Within DFT-PBE, LuHf2Zr (space group Pmm2) is found to have a bulk modulus of 90 GPa.
CsMn2P2 (space group I4/mmm) (FM state) was studied in DFT (r2SCAN), where its density of states within about 0.4 eV of the Fermi level equals 0.516 states/eV per atom, its spin polarisation near the Fermi level equals -41.80 % and its largest spin moment on one atom equals 2.031 μB. As measured, CsMn2P2 (I4/mmm) has an ordered moment of 2.94 μB (for Mn, 3.5 K, neutron powder diffraction).
A sheet of Bi3AsSe6 was studied in DFT (r2SCAN) (remark: doubtful), where its ionization potential equals 6.06 eV.
Within SCAN, η-AuSn4 (space group Ccce) ((010) in-plane biaxial strain of +0.75%) is found to have a volume of 25.4 Å³ per atom. Measurements on unstrained AuSn4 (Aea2) find a volume of 24.84 Å³/atom (diffraction).
Hf2SSe3 (space group P3m1) was studied in PBE+D3(BJ), where its elastic constant C33 equals 44.90 GPa and its elastic constant C44 equals 13.41 GPa.
Within PBE+D3(BJ), SiAsCl (space group Ima2) (P = 0.5 GPa) is found to have a longest distance from Cl to its first shell of neighbours of 2.349 Å and a change in volume of -3.763 %.
Within DFT (LDA), a 2D sheet of SnSiSSe3 (+1.2% equibiaxial in-plane strain) (remark: doubtful) is found to have a work function of 5.94 eV.
GaAl2PAs2 (space group Cm) ((001) in-plane biaxial strain of -2.25%) was studied in AM05, where its hole mass (harmonic mean over directions) equals 0.236 m_e.
Within DFT (r2SCAN), SnSi3 (space group P-4m2) (at the lattice parameters of GeSi3) is found to have a calculated band gap of 0.15 eV.
NdGaGe (space group P-6m2) was studied in MACE-MPA-0 (machine-learned potential) (remark: not the ground state), where its elastic constant C44 equals 55.33 GPa, its Poisson's ratio (Hill average) equals 0.233, its longitudinal speed of sound in a polycrystal equals 4.317 km/s, its transverse speed of sound in a polycrystal equals 2.548 km/s and its elastic Debye temperature equals 299.0 K.
Within DFT-PBEsol, sulfurous anhydride (space group P41212) (remark: doubtful) is found to have a lattice constant c of 7.185 Å and a mean distance from the S site to its 4 nearest neighbours of 2.056 Å.
Within PET-MAD-S 1.6 (machine-learned potential), Mg2Zn3STe4 (space group Cm) is found to have a bulk modulus of 45 GPa.